Calculated properties

At the DFT-HSE06 level, monoclinic AlAsGa3P3 [Pm, #6] shows a computed band gap of 2.02 eV. According to vdW-DF-cx, cubic In4MgO8Zn [F-43m, #216] (-2.25% [111] uniaxial strain) has a computed band gap of 1.63 eV. At the DD-PBE0 level, orthorhombic ZrGeO4 (zirconium germanate) [Cmmm, #65] shows a computed band gap of 3.34 eV. According to DFT-HSE06, orthorhombic Al3MnOs2 [Cmmm, #65] has a computed band gap of 0.00 eV. According to DFT-r2SCAN, orthorhombic AgHfInSn [Pmmm, #47] has a computed band gap of 0.00 eV. According to DFT (LDA), trigonal Ag2FO2Rh [P-3m1, #164] (remark: doubtful: the gap is so narrow that the bands may be crossed or inverted) has a computed band gap of 0.02 eV. According to DFT (LDA), cubic GeF4 (germanium tetrafluoride) [I-43m, #217] has a computed band gap of 4.43 eV. According to rSCAN, orthorhombic NiRuSi2Sr [F222, #22] has a computed band gap of 0.00 eV. At the rSCAN level, hexagonal CIr [P63/mmc, #194] shows a computed band gap of 0.00 eV. According to DFT (LDA), hexagonal AgGa5Sc3 [P-62m, #189] has a computed band gap of 0.00 eV. At the DFT-HSE06 level, orthorhombic GeRhY2 [Amm2, #38] (constrained to the Y2AuGe lattice) shows a computed band gap of 0.00 eV. At the DFT-HSE06 level, tetragonal Au2GaInTe4 [I-42m, #121] (constrained to the Ag2InGaTe4 lattice) shows a computed band gap of 0.00 eV. According to DFT-r2SCAN, tetragonal ordered Fe3Sn0.5Si0.5 [P4/mmm, #123] (remark: doubtful: it relaxed to a cell whose proportions differ from the given one's by over 8%) has a computed band gap of 0.00 eV. When unstrained Sr2TiO4 (I4/mmm) is measured, the band gap is 3.25 eV (powder, photoelectrochemical photocurrent spectrum). According to DFT-HSE06, Ruddlesden-Popper strontium orthotitanate (+1.5% biaxial strain in (110), no Poisson relaxation) has a computed band gap of 3.50 eV. At the DFT-PBEsol level, Y4Te3S4 [C2/m] (+1.2% shear strain between [100] and [010]) shows a computed band gap of 1.30 eV. According to WC, monoclinic Na2SbTe4Y [P2/m, #10] (constrained to the Na2LaSbTe4 lattice) has a computed band gap of 0.85 eV.